SiSe2 (space group I4/mcm) by DSH → calculated band gap 3.21 eV; vs observed: SiSe2 (phase not stated): band gap = 2.4 eV
Be3CdZn3Te7 (space group R3m) by DFT-LDA (remark: doubtful: it includes the strain energy of another functional's geometry) → enthalpy of formation -0.31 eV/atom
Hf5Ni3 (space group #123) by HSE06 hybrid DFT → density of states within about 0.2 eV of the Fermi energy 0.576 states/eV per atom
SrPd7 (space group #225) by DFT-LDA → density of states within about 0.2 eV of the Fermi energy 1.354 states/eV per atom
TaTiN2 (space group Pmc21) by GGA-PBEsol → θD^el 414.1 K
BeCdSi2P4 (space group #82) by LMBJ → hole eff. mass (directional harmonic avg.) 0.389 mₑ
HfZrAl (space group #194) by GGA-PBEsol → in-plane ρ0 × λ (⊥ c) 13.65 10⁻¹⁶ Ω m², product of resistivity and electron mean free path along the c direction 8.628 10⁻¹⁶ Ω m², Voigt-Reuss-Hill Poisson ratio ν_VRH 0.275, polycrystalline P-wave velocity 4.826 km/s, transverse wave speed cT in a polycrystalline solid 2.689 km/s, θD^el 330.4 K
BiGaF6 (space group R-3), +1% biaxial strain in the (11-20) plane, other dimensions held by PBE0+SOC → calculated direct gap Eg,dir 6.735 eV
HfIrGe2 (space group P4/nmm) by HSE06 hybrid DFT → bulk modulus B 148 GPa
IrPt3Rh4 (space group #166), at 3 GPa by r2SCAN meta-GGA → density of states within about 0.2 eV of the Fermi energy 1.440 states/eV per atom
zinc-blende GaSb by HSE06 hybrid DFT → calculated band gap 0.72 eV; vs observed: band gap = 0.67 eV (298 K)
baddeleyite-type TiO2 (space group #14) by r2SCAN meta-GGA → atomic volume 9.7 Å3/atom; vs observed: volume = 8.68 Å³/atom (diffraction)
tetragonal MgF2, +3% shear strain between [001] and [110] by HSE06@PBE → calculated direct gap Eg,dir 9.330 eV; vs observed: unstrained MgF2 (P42/mnm): optical gap = 11.8 eV (single crystal, approximate one-photon absorption edge)
Ba2VSbO6 (space group Fm-3m) by GGA-PBEsol → atomic volume 13.1 Å3/atom
PdNi2Sn (space group #123) by HSE06 hybrid DFT → C33 235.5 GPa, C44 92.50 GPa, Voigt-Reuss-Hill Poisson ratio ν_VRH 0.315, polycrystalline P-wave velocity 5.112 km/s, transverse wave speed cT in a polycrystalline solid 2.655 km/s, θD^el 369.5 K
In2SnGeTe6 (space group #157) by r²SCAN+D3(BJ) → density 5.939 g cm⁻³, mean NN distance 2.715 angstrom, lattice parameter a 7.240 angstrom, unit-cell parameter c 7.308 angstrom, average distance between Ge and its 4 nearest neighbours 2.584 angstrom, average distance between Sn and its 4 nearest neighbours 2.697 angstrom